DFT results

Calculations on Y3BiO6 [Ia-3, no. 206] with GGA-PBEsol yield a volume of 15.2 Å³/atom.
Calculations on CsBaSr2Ge4 [Pmmn, no. 59] with r²SCAN yield a volume of 32.4 Å³/atom.
With r²SCAN, we obtain for Hf7SnV8W4O48 [P1, no. 1] a volume of 17.3 Å³/atom.
With r²SCAN, we obtain for Ag3O [P-31m] a volume of 15.2 Å³/atom. In experiments on it, the volume is 15.16 Å³/atom (diffraction).
With r²SCAN, we obtain for TiIrO4 [Pc] a volume of 10.6 Å³/atom.
With r²SCAN, we obtain for NbPtAl [P6_3/mmc, no. 194] a volume of 15.8 Å³/atom.
Calculations on CoIr3Ga4 [Im-3m] with r²SCAN yield a volume of 13.5 Å³/atom.
With r²SCAN, we obtain for Hf4Ti2Os4Au3 [I4/mmm] a volume of 17.1 Å³/atom.
With r²SCAN, we obtain for WMoOsB [Cmc2_1, no. 36] a volume of 12.7 Å³/atom.
With PBE0, we obtain for Sr23AgZr4O32 [Cmmm, no. 65] a volume of 17.2 Å³/atom.
Calculations on Sr2Sb2O7 [Fd-3m] with GGA-PBEsol yield a volume of 13.6 Å³/atom.
With r²SCAN, we obtain for MgCdB [P-3m1, no. 164] a volume of 15.2 Å³/atom.
Calculations on Sr2ZrSnSi2O10 [P-1, no. 2] with HSE yield a volume of 13.2 Å³/atom.
With r2SCAN+rVV10, we obtain for Se2S7 [P31] a volume of 27.5 Å³/atom.
Calculations on SrZn3O4 [Cmc21] with r2SCAN+rVV10 yield a volume of 13.1 Å³/atom.
With r²SCAN, we obtain for La3Nb4C7 [Immm, no. 71] a volume of 15.6 Å³/atom.